## TaNb<sub>2</sub>W<sub>3</sub> (P4/mmm)
SG4 results
volume per atom: 16.5 Å³ per atom

## CaZnPtGe<sub>2</sub> (I-4m2)
PET-OMAD-S (machine-learned potential) results
volume per atom: 18.2 Å³ per atom

## Y<sub>3</sub>Sc<sub>5</sub>O<sub>4</sub> (C2)
MACE-MPA-0 (machine-learned potential) results
volume per atom: 17.4 Å³ per atom

## α-La<sub>2</sub>S<sub>3</sub>
r2SCAN results
volume per atom: 25.3 Å³ per atom
lab value: volume = 25.78 Å³/atom (diffraction)